RPBE run on wurtzite gallium(III) nitride finished: static relative permittivity = 11.2 [experiment: static permittivity 8.9 (2H)]
revPBE run on silver gallium ditelluride (I-42d, #122) finished: V/N = 32.6 Å³/atom [experiment: volume 29.51 Å³/atom (diffraction)]
MS2 run on face-centered cubic metallic lead finished: longitudinal velocity of sound = 2.41 km/s, speed of sound (shear) = 1.06 km/s, Θ_D = 113 K [experiment: longitudinal speed of sound 2.16 km/s (polycrystal, 295 K), transverse speed of sound 0.7 km/s (isotropic), Debye temperature 105 K (low-temperature value)]
revPBE+D3 run on tetragonal thallium indium selenide (I4/mcm, #140) finished: a = 7.986 Å, lattice parameter c = 6.853 Å [experiment: a = 8.084, c = 6.844 Å (TlSe type, 298 K, X-ray powder diffraction)]
GGA-PBE run on PrH2 (Fm-3m) finished: V/N = 14.3 Å³/atom [experiment: volume 13.99 Å³/atom (diffraction)]
revPBE+D3 run on Mo3Sb7 (Im-3m) finished: longitudinal velocity of sound = 4.83 km/s, speed of sound (shear) = 2.61 km/s, Θ_D = 313 K [experiment: Debye temperature 283 K (polycrystal, calorimetric, relaxation calorimetry)]
HSEsol run on zinc potassium cyanide (Fd-3m, #227) finished: incompressibility = 18 GPa
B3LYP run on alpha-SnS (Pnma) finished: formation energy per atom = -0.46 eV per atom [experiment: formation enthalpy -100 kJ/mol (298 K)]